Simulation summary

We ran r²SCAN on Ta$_2$Ag$_9$Ni in P4/mmm (in the unit cell of Ta$_2$Pt$_9$Ni) (remark: doubtful) and found that its total magnetic moment per atom is 0.3 μ_B/atom.
When RbAg$_2$TlSe$_2$ in P$\bar{3}$m1 (ordered P$\bar{3}$m1 structure with 25% unlike-atom pairs) is calculated with HSE06, the volume is 29 Å³ per atom.
When gadolinium vanadate in I4$_1$/amd (+1.5% isotropic strain within the (100) plane) is calculated with PET-OMat-S (machine-learned potential), the strain energy E$_s$ is 5.369 meV atom⁻¹ and the average in-plane stress (tensile positive) is 3.912 GPa.
When W2CoAl3 in R-3m (-1.5% biaxial strain in the (0001) plane) is calculated with EAM (force field) (remark: doubtful: it relaxed to a cell whose proportions differ from the given one's by over 8%), the volume is 15 Å³ per atom.
We ran r²SCAN+rVV10 on C$_6$H$_3$Cl$_3$ in C2/c (-1.6% isotropic strain within the (001) plane) and found that its hole effective mass m$_h$* harmonically averaged over directions is 1.797 m₀, its strain energy E$_s$ is 0.626 meV atom⁻¹ and its average in-plane stress (tensile positive) is -0.452 GPa.
We ran r²SCAN on ZrNbMn2Ge2 in P4mm and found that its DOS within ~0.2 eV of E$_F$ is 0.528 states/eV per atom, its spin polarisation near the Fermi level is -36.68 % and its maximum spin magnetic moment on a single atom is 2.667 μB.
We ran SOGGA on In in R-3m and found that its DOS within ~0.2 eV of E$_F$ is 0.460 states/eV per atom and its mean Fermi velocity ⟨v$_F$⟩ is 12.42 10⁵ m/s.
We ran PBEsol on a sheet of SnTiS2Se2 and found that its mean nearest-neighbor separation is 2.496 Å, its vertical height h between the lowest and highest atoms is 3.180 Å, its lattice parameter a is 3.508 Å, its lattice parameter b is 6.374 Å and its average distance from the Ti site to its 6 nearest neighbors is 2.518 Å.
When LiAgCu4Ga2S8 in Amm2 (+1% biaxial strain in the (010) plane) is calculated with r²SCAN, the volume is 19 Å³ per atom.
We ran PBEsol on CsRb3Mn2Sb4 in Amm2 and found that its ΔE$_f$ is -0.2 eV atom⁻¹.
When Gd$_2$Fe$_2$O$_3$Se$_2$ in I4/mmm is calculated with PBEsol, the total magnetic moment per atom is 2.3 μ_B/atom.
When MgGa2SnN4 in Pmm2 (-3.6% uniaxial strain along [010], other dimensions held) is calculated with HSE06, the calculated E$_g$ (direct) is 1.967 eV, the strain energy E$_s$ is 15.87 meV atom⁻¹ and the tension-positive uniaxial stress is -11.43 GPa.
When Mg2Mo4NiRh5 in I4/mmm (+1% biaxial strain in the (001) plane) is calculated with PET-OMat-S (machine-learned potential), the strain energy E$_s$ is 2.422 meV atom⁻¹ and the average in-plane stress (tensile positive) is 2.577 GPa.
We ran N12 on MgHf$_3$N$_4$ in I4/mmm and found that its DOS within ~0.2 eV of E$_F$ is 0.197 states/eV per atom.
We ran r²SCAN on WC-type zirconium monotelluride (under uniaxial strain of -2.4% in the [11$\bar{2}$0] direction) and found that its lattice parameter a is 3.802 Å, its lattice constant c is 3.895 Å, its ρ$_{calc}$ is 7.567 g/cm^3, its mean nearest-neighbor separation is 2.918 Å, its distance from zirconium to the closest atom in its first coordination shell is 2.918 Å and its maximum distance from Zr to its first-shell neighbors is 2.932 Å. In experiments on unstrained ZrTe (P-6m2), a = 3.763, c = 3.862 Å (diffraction).
When CsCuTlBi in R3m is calculated with LDA, the DOS within ~0.2 eV of E$_F$ is 0.256 states/eV per atom and the mean Fermi velocity ⟨v$_F$⟩ is 4.297 10⁵ m/s.
When Ba$_5$Ga$_5$Sn in P$\bar{6}$m2 is calculated with r²SCAN, the lattice parameter a is 5.999 Å, the lattice constant c is 11.00 Å, the ρ$_{calc}$ is 5.591 g/cm^3, the mean nearest-neighbor separation is 3.127 Å, the distance from barium to the closest atom in its first coordination shell is 3.463 Å and the maximum distance from Ba to its first-shell neighbors is 4.492 Å. As measured, it has a = 5.995, c = 10.86 Å (diffraction).
When laitakarite (Bi4Se3) in R-3m (+1.2% uniaxial strain along [11-20]) is calculated with r²SCAN+D3(BJ)-ATM, the calculated bandgap is 0.0 eV.
When Ir8Li3MgGe4 in I4/mmm is calculated with PET-OMAD-S (machine-learned potential) (remark: without LO-TO splitting), the maximum zone-center phonon frequency (no LO-TO splitting) is 490 cm-1.
We ran SCAN+rVV10 on Co$_3$Pd$_2$Pt$_3$ in P3m1 and found that its total magnetic moment per atom is 1.0 μ_B/atom.
When Y$_4$GeBiSe$_2$ in Imma (ordered Imma structure with 62% unlike-atom pairs) is calculated with r²SCAN, the DOS within ~0.4 eV of E$_F$ is 0.267 states/eV per atom and the energy relative to the P2/m ordering is 12.22 meV atom⁻¹.
When CsRbBr$_2$I$_4$ in R$\bar{3}$m is calculated with MS0, the ΔE$_f$ is -1.0 eV atom⁻¹.
We ran MACE-MPA-0 (machine-learned potential) on InB6As3Sb4 in R3m and found that its compression modulus is 66 GPa.
We ran HSE12s on TaCoNiPt in F$\bar{4}$3m and found that its calculated bandgap is 0.0 eV.